Within PBE0@PBE, M'-type yttrium orthotantalate (010) (film 16.3 angstroms in thickness) is found to have a calculated band gap of 6.7 eV. Experimentally, YTaO4 (P2/c) has an optical gap of 5.1 eV (at an unstated temperature, from absorption and luminescence, on a powder). Within HSE06@PBE, Ga4AlP3Sb2 (space group Cm) is found to have a calculated band gap of 1.1 eV. NaGeN (11-20) (space group P63mc) (film 9.3 angstroms in thickness) was studied in HSE06, where its calculated band gap equals 1.6 eV. Ti3VO8 (space group Cm) was studied in B3LYP, where its calculated band gap equals 2.9 eV. Within PBEsol, a (11-20)-oriented surface of silver indium ditelluride (AgInTe2) (space group R3m) (film 6.9 angstroms in thickness) is found to have a calculated band gap of 0.4 eV. When bulk AgInTe2 (I-42d) is measured, the band gap is 1.0 eV (bulk). ordered ZnSe0.5Te0.5 (11-20) (space group R3m) (film 4.2 angstroms in thickness) was studied in HSE06@PBE, where its calculated band gap equals 3.2 eV. Experiment gives bulk ZnSe0.5Te0.5 (alloy, F-43m) a band gap of 2.3 eV. Cs3Rb3Cl3I2Br (space group Cmm2) was studied in PBEsol, where its calculated band gap equals 3.8 eV. ordered Ba0.1Sr0.1Ca0.8 (space group P4/m) was studied in TPSS, where its calculated band gap equals 0.0 eV. Within HSE06@PBE, ordered Cd0.75Zn0.25S0.25Se0.75 (space group Cm) is found to have a calculated band gap of 1.6 eV. Within r²SCAN+D3(BJ)-ATM, Na5LiC6 (010) (space group Imm2) (film 6.1 angstroms in thickness) is found to have a calculated band gap of 3.9 eV. Within HSE06@PBE, Ge2N2O (010) (space group Cmc21) (film 8.8 angstroms in thickness) is found to have a calculated band gap of 2.8 eV. Within PBEsol, Hg2ZnSTe2 (010) (space group Imm2) (film 4.4 angstroms in thickness) is found to have a calculated band gap of 1.0 eV. Within HSEsol, Ag6Al5InO12 (space group P-31m) is found to have a calculated band gap of 2.7 eV. A two-dimensional crystal of ordered Cd0.5Hg0.5Br2 was studied in GLLB-SC, where its calculated band gap equals 3.8 eV. Within rev-vdW-DF2, a sheet of SnGeSe2 (space group P21/m) (2 layers) is found to have a calculated band gap of 0.8 eV. Within revPBE+D3(BJ), Ga-jadeite (NaGaSi2O6) is found to have a calculated band gap of 4.6 eV.